When AgNbSe3 (Cmcm) is calculated with GGA-PBEsol, the volume is 20 Å³ per atom.
When InP2O4Br (P4/mmm) is calculated with DFT-LDA (remark: doubtful: it includes the strain energy of another functional's geometry), the formation energy is -1.3 eV per atom.
When KRbLaYTe4 (P2/m) (+0.8% biaxial strain in the (001) plane) is calculated with PET-OMat-S (machine-learned potential), the energy relative to the unstrained cell is 0.769 meV/atom and the mean in-plane stress, positive in tension is 0.390 GPa.
We ran HISS on AgPbSeF (P4/nmm) (-1% biaxial strain in the (001) plane) and found that its calculated band gap is 2.3 eV.
We ran HSE on Sc2B (R-3m) (on the lattice of Y2B) and found that its density of states within about 0.2 eV of the Fermi level is 0.768 states/eV per atom and its mean Fermi velocity is 2.702 10⁵ m/s.
When BaSrPb4As4 (P2/m) is calculated with r²SCAN+rVV10, the volume is 31 Å³ per atom.
When SrCaSi (P42/mmc) is calculated with PET-OMat-S (machine-learned potential), the lowest optical phonon at the zone centre (negative if imaginary) is 54.99 cm⁻¹.
We ran TPSS on Ta2CuCS2 (P3m1) and found that its volume is 15 Å³ per atom.
When YSc3In2N6 (P3m1) (+1.5% biaxial strain in the (10-10) plane) is calculated with HISS, the volume is 12 Å³ per atom.
When KCdP (P-6m2) is calculated with r²SCAN, the electron effective mass is 0.08 electron masses.
We ran GGA-PBEsol on Cu3VSSe3 (R3m) and found that its calculated band gap is 0.8 eV.
We ran GGA-PBEsol on Hf2TiRh3 (P4/mmm) and found that its lowest optical phonon at the zone centre (negative if imaginary) is 60.22 cm⁻¹.
We ran G0W0+BSE on Mg2SSe (R-3m) (+1% biaxial strain in the (0001) plane, other dimensions held) and found that its refractive index at 589 nm with excitons is 2.573.
We ran vdW-DF2 on MnIrO3 (R-3) (remark: not the ground state) and found that its calculated band gap is 0.0 eV.
When Mo2Si (I4/mcm) is calculated with PBEsol+DMFT, the largest lasting moment of a d shell in the paramagnet is 0.093 μB, the largest instantaneous moment of a d shell is 1.763 μB and the mass enhancement of the quasiparticles is 1.117.
We ran r²SCAN on AlAsO4 (aluminum arsenate) (I-4) and found that its volume is 16 Å³ per atom. In the lab, AlAsO4 (P3121) shows a volume of 13.66 Å³/atom (diffraction).